Within DD-r2SCANH, the neutral point defect V_O (site 2 of 8) in Mg₄CdZn₃O₈ (space group P3m1, No. 156) (48-site supercell) is found to have a calculated widest gap near the Fermi level of 3.470 eV and a calculated gap between filled and empty levels of 3.470 eV.
Within hybrid DFT (HSE06), the point defect As_P (10-fold site) in Cs₃RbCu₂P₂ (space group Pm, No. 6) (site fraction 1/8) is found to have a calculated widest gap near the Fermi level of 1.575 eV and a calculated gap between filled and empty levels of 1.575 eV.
The point defect Cr_W (next to 6 S) in WMoS₂Se₂ (space group P6̄m2, No. 187) (site fraction 1/6) was studied in PBE0 (remark: doubtful), where its calculated widest gap near the Fermi level equals 0.630 eV. Experimentally, WMoS2Se2 (alloy, P63/mmc) has an optical gap of 1.74 eV (nanostructure, UV-Vis absorbance).
The neutral point defect v_O (next to 2 Ti and 1 V) in Ti₂VO₅ (space group C2/c, No. 15) (32-site supercell) was studied in hybrid DFT (HSE06), where its calculated widest gap near the Fermi level equals 0.643 eV, its calculated gap between filled and empty levels equals 0.643 eV, its net spin moment of the cell equals 12 μB and its largest spin moment on one atom equals 2.438 μB.
Within hybrid DFT (HSE06), calcium titanate-type magnesium aluminate is found to have a calculated widest gap near the Fermi level of 7.125 eV and a calculated gap between filled and empty levels of 7.125 eV.
Within DFT-PBEsol, the neutral point defect V_Sc (site 3 of 3) in YSc₃In₂N₆ (space group C2, No. 5) (36-site supercell) is found to have a calculated widest gap near the Fermi level of 1.699 eV and a calculated gap between filled and empty levels of 0.000 eV.
Within vdW-DF3-opt2, Br substituting for N in c-Zr3N4 (space group I-43d) (1 in 16) is found to have a calculated widest gap near the Fermi level of 0.784 eV and a calculated gap between filled and empty levels of 0.000 eV. Experiment gives undoped Zr3N4 (cubic (c-Zr3N4), I-43d) a band gap of 1.6 eV.
The point defect Ge_Si (site 2 of 11) in SnSi₁₅ (space group Pmm2, No. 25) (site fraction 1/30) was studied in evGW0@PBEsol, where its calculated widest gap near the Fermi level equals 0.575 eV and its calculated gap between filled and empty levels equals 0.575 eV.
Within HISS, Pb₂As₃O₆Br (space group P2₁/m, No. 11) is found to have a calculated widest gap near the Fermi level of 4.886 eV and a calculated gap between filled and empty levels of 4.886 eV.
Within HLE16, the neutral point defect V_Cs in CsRhSe₂ (space group P3̄m1, No. 164) (36-site supercell) is found to have a calculated widest gap near the Fermi level of 1.083 eV and a calculated gap between filled and empty levels of 0.000 eV.
Within HISS+SOC, Pb5Sn2S5Se2 (space group Cm) is found to have a calculated widest gap near the Fermi level of 0.220 eV and a calculated gap between filled and empty levels of 0.220 eV.
S substituting for Br (site 1 of 2) in SbBrCl3 (space group P1) (1 in 6) was studied in rVV10, where its calculated widest gap near the Fermi level equals 2.076 eV and its calculated gap between filled and empty levels equals 0.584 eV.
Pb3Zn2S5 (space group C2/m) was studied in CAM-B3LYP, where its calculated widest gap near the Fermi level equals 3.706 eV and its calculated gap between filled and empty levels equals 3.706 eV.
Hg₂Zn₄S₃Se₃ (space group P1, No. 1) was studied in hybrid DFT (HSE06), where its calculated widest gap near the Fermi level equals 1.421 eV and its calculated gap between filled and empty levels equals 1.421 eV.
Cd₂As₃I (space group C2/c, No. 15) was studied in DFT (r2SCAN), where its calculated widest gap near the Fermi level equals 1.090 eV and its calculated gap between filled and empty levels equals 1.090 eV.